La3GeI3 (I4132): calculated and measured properties

Volume
- lab: 35.75 Å³/atom (diffraction)
- calculated, r2SCAN+rVV10: 36.13 Å³/atom